First-principles data

When AgAlSe2 (I-42d) is measured, the volume is 23.83 Å³/atom (diffraction). PBE0 gives AgAlSe₂ (space group P3m1) a volume of 21.4 Å³ per atom.
PBEsol gives Cs₂KYCl₆ (space group Fm3̄m) a volume of 34.0 Å³ per atom.
r2SCAN predicts that TaTiSi (space group Cmcm) has a volume of 15.8 Å³ per atom.
In the lab, BaCu4As2 (R-3m) at ambient pressure shows a volume of 18.09 Å³/atom (diffraction). PBEsol gives BaCu4As2 (space group Cmmm) (at 15 GPa) a volume of 15.3 Å³ per atom.
PET-OMAD-S (machine-learned potential) gives AgCuZn2 (space group P4/mmm) a volume of 13.7 Å³ per atom.
HSE06 predicts that MgHfIrIn (space group F-43m) has a volume of 18.1 Å³ per atom.
r2SCAN+SOC gives W₅Ti₃ (space group P4̄m2) a volume of 16.2 Å³ per atom.
MS2 predicts that SrHfP₂ (space group R3̄m) has a volume of 22.5 Å³ per atom.
HSE12 predicts that IrRh₂Zn (space group Cmmm) has a volume of 13.6 Å³ per atom.
r2SCAN+D3(BJ)-ATM gives MgCdZn₂Te₄ (space group R3m) a volume of 31.0 Å³ per atom.
SevenNet-0 (machine-learned potential) gives Hf₅Zr₃O₄ (space group Cm) a volume of 15.8 Å³ per atom.
PBEsol predicts that BaSrSi (space group F4̄3m) has a volume of 38.4 Å³ per atom.
HSE12s gives YAuZnAl₂ (space group I4mm) a volume of 19.2 Å³ per atom.
r2SCAN predicts that Sr4SbBiO (space group I4mm) has a volume of 31.4 Å³ per atom.
r2SCAN gives MgHg2Zn2Te5 (space group Imm2) a volume of 32.3 Å³ per atom.
HSE06 predicts that Nb₂BSb (space group P6₃/mmc) has a volume of 16.2 Å³ per atom.
r2SCAN predicts that Zr₂TiRh (space group P4/mmm) has a volume of 18.8 Å³ per atom.
r2SCAN+D3(BJ) predicts that Ti₃Sn₂S₅Se₅ (space group P3m1) (at a pressure of 4 GPa) has a volume of 20.3 Å³ per atom.
SG4 predicts that CaRhAl₄Si₂ (space group P4/mmm) has a volume of 17.6 Å³ per atom.
In the lab, Ti3Al (P63/mmc) shows a volume of 16.72 Å³/atom (300 K, diffraction). r2SCAN+D3(BJ)+SOC predicts that Ti₃Al (space group Pmmn) has a volume of 16.3 Å³ per atom.
When unstrained GeTe (Fm-3m) is measured, the volume is 27.27 Å³/atom (diffraction). PET-MAD-S 1.6 (machine-learned potential) gives rhombohedral GeTe ((0001)-plane biaxial strain: +1%) a volume of 28.0 Å³ per atom.
Experimentally, ZrMo2O8 (C2/c) has a volume of 13.00 Å³/atom (diffraction). PET-MAD-S 1.6 (machine-learned potential) predicts that beta-ZrMo₂O₈ has a volume of 13.0 Å³ per atom.
HISS+SOC predicts that SrMgAuSi2 (space group I-4m2) has a volume of 20.2 Å³ per atom.
PET-OMat-S (machine-learned potential) gives MoPt₄ (space group I4/m) ((001)-plane biaxial strain: -1%) a volume of 15.3 Å³ per atom.